Calculated properties

formula, space group, functional, volume [Å³/atom], expt.
Na, Im-3m, BLYP, 36.7, "volume 37.71 Å³/atom (5 K, diffraction)"